Calculated properties

| Formula | Symmetry | Theory | Estimated photon energy of 5d → 4f emission from trivalent cerium [eV] |
|---|---|---|---|
| CaY2BeO5 | Pna2_1 | an estimate of Ce³⁺'s light (PBEsol ΔSCF and a learned potential's force constants, scaled to measurement) | 2.58 |
| Sr3Al2O6 | R-3 | an estimate of Ce³⁺'s light (r2SCAN+U ΔSCF and a learned potential's force constants, scaled to measurement) | 2.73 |